Simulation summary

[GGA-PBEsol] RhPdZnAl in P4mm, tetragonal: near-Fermi-level density of states (DOS, window half-width ≈ 0.4 eV) = 0.313 states/eV per atom
[SCAN] WPt5 in R32, rhombohedral, neutral platinum antisite on the tungsten site (PtW), supercell size: 24 atoms: near-Fermi-level density of states (DOS, window half-width ≈ 0.4 eV) = 0.933 states/eV per atom
[AM05] Mg3Si2 in P4/mbm, tetragonal, arsenic substituting for silicon (AsSi), 1/16 substitution: near-Fermi-level density of states (DOS, window half-width ≈ 0.4 eV) = 0.312 states/eV per atom
[rSCAN] cattierite (CoS2): near-Fermi-level density of states (DOS, window half-width ≈ 0.4 eV) = 0.312 states/eV per atom, spin polarization near the Fermi level = 99.97 %, largest local spin magnetic moment μ_spin = 1.045 μB; vs experiment: ordered moment = 0.9 μB (pyrite, for Co, 2 K)
[r²SCAN] SrMg6Ag2 in P4/mmm, Y substituting for Sr, 1 in 4: near-Fermi-level density of states (DOS, window half-width ≈ 0.4 eV) = 0.413 states/eV per atom
[rMS-RPBEl] TiCr2 in Fd-3m, Ag substituting for Ti, 12.5% Ag: near-Fermi-level density of states (DOS, window half-width ≈ 0.4 eV) = 0.857 states/eV per atom
[r²SCAN] Hf3TiSe5Te3 in P3m1, trigonal: near-Fermi-level density of states (DOS, window half-width ≈ 0.4 eV) = 0.255 states/eV per atom
[GGA-PBEsol] Ni2InSn3 in P42/mcm, tetragonal: near-Fermi-level density of states (DOS, window half-width ≈ 0.4 eV) = 0.365 states/eV per atom
[r²SCAN] Co3Ni8 in C2/m: near-Fermi-level density of states (DOS, window half-width ≈ 0.4 eV) = 0.969 states/eV per atom, spin polarization near the Fermi level = -71.87 %, largest local spin magnetic moment μ_spin = 1.991 μB
[r2SCAN+D3(BJ)] Ba2Sr2Zn in I4/mmm, tetragonal, calcium substituting for barium (CaBa), with 25% calcium: near-Fermi-level density of states (DOS, window half-width ≈ 0.4 eV) = 1.039 states/eV per atom
[HSE] La4AlSn3 in Pmm2, Cd substituting for Al, 1 in 4: near-Fermi-level density of states (DOS, window half-width ≈ 0.4 eV) = 0.682 states/eV per atom
[r²SCAN] Co2B in I4/mcm, Hf substituting for Co, 1 in 16: near-Fermi-level density of states (DOS, window half-width ≈ 0.4 eV) = 0.631 states/eV per atom, spin polarization near the Fermi level = -51.16 %, cell spin magnetic moment = 17.02 μB, largest local spin magnetic moment μ_spin = 1.632 μB
[HSE] MgYSn2 in P4/mmm, tetragonal, neutral tin antisite on the yttrium site (SnY), supercell size: 32 atoms: near-Fermi-level density of states (DOS, window half-width ≈ 0.4 eV) = 0.406 states/eV per atom
[SOGGA] UAu2Sn in R-3m, rhombohedral, copper substituting for gold (CuAu), 1/16 substitution: near-Fermi-level density of states (DOS, window half-width ≈ 0.4 eV) = 1.684 states/eV per atom, spin polarization near the Fermi level = 0.22 %, cell spin magnetic moment = 0.109 μB, largest local spin magnetic moment μ_spin = 2.103 μB
[r²SCAN] RhPd8 in I4/mmm, tetragonal: near-Fermi-level density of states (DOS, window half-width ≈ 0.4 eV) = 1.744 states/eV per atom
[r²SCAN] Nb2F5 in Im-3m, cubic, neutral missing fluorine atom (VF) (site 1 of 2), supercell size: 42 atoms (remark: doubtful: the average over energy may be far from the value at the Fermi level itself, and can even change the other way): near-Fermi-level density of states (DOS, window half-width ≈ 0.4 eV) = 0.132 states/eV per atom